Simulation summary

Q: What does HSEsol give for YNiB2 in Amm2 (+0.75% uniaxial strain along [100])?
A: The V/N is 13.3 Å^3/atom.

Q: What does DFT (PBEsol) give for Ti3Cu4Ga2 in P-62m?
A: The V/N is 13.9 Å^3/atom.

Q: What does HSE06 hybrid DFT give for FeCd2 in Cmcm?
A: The formation energy from the elements is 0.12 eV per atom.

Task: estimate the PET-MAD-S 1.6 (machine-learned potential) result for HfAlC2 in P4/mmm.
Answer: c44 141.1 GPa, ν (Hill average) 0.256, longitudinal wave velocity of the polycrystalline aggregate 7.069 km/s, S-wave velocity of the polycrystalline material 4.046 km/s and Debye temperature derived from elastic moduli 598.4 K

Q: What does r2SCAN meta-GGA give for SnPbO3 in R3?
A: The V/N is 18.2 Å^3/atom.
Experiment gives SnPbO3 (Fd-3m) a volume of 15.39 Å³/atom (diffraction).

Q: What does HSEsol give for Ni4Au in R-3m (at 8 GPa) (remark: doubtful: the cell isn't fully relaxed)?
A: The V/N is 11.9 Å^3/atom.

Task: estimate the BLYP result for chalcopyrite MgSiP2 in I-42d (+1% uniaxial strain along [110]).
Answer: strain energy Es 0.608 meV atom⁻¹ and σ (uniaxial, tension positive) 0.895 GPa

Q: What does DFT (PBEsol) give for LaY2HfO in P4/mmm?
A: The electrical resistivity at 300 K is 50.1 micro-ohm cm.

Q: What does PBEsol0 give for BaSrCa2Sb2O in I4mm (-3.6% biaxial strain in the (001) plane, other dimensions held) (remark: without LO-TO splitting)?
A: The top zone-centre optical mode is 349 cm^-1.

Task: estimate the MACE-MPA-0 (machine-learned potential) result for VAu3 in P4/nmm (remark: doubtful: it relaxed to a cell whose proportions differ from the given one's by over 8%).
Answer: Hill shear modulus 22.47 GPa, Young's modulus (Voigt–Reuss–Hill average) 63.86 GPa, c11 139.5 GPa, c12 133.4 GPa, c13 131.2 GPa and c33 143.3 GPa

Task: estimate the DFT (PBEsol) result for PbGe4C in P3m1 (on the lattice of SnGe4C).
Answer: N(E) within ~0.2 eV of EF 0.246 states/eV per atom

Q: What does DFT-LDA give for CsRb2NbSe3Te in Cm (+2% uniaxial strain along [010])?
A: The strain energy Es is 0.753 meV atom⁻¹ and the σ (uniaxial, tension positive) is 0.336 GPa.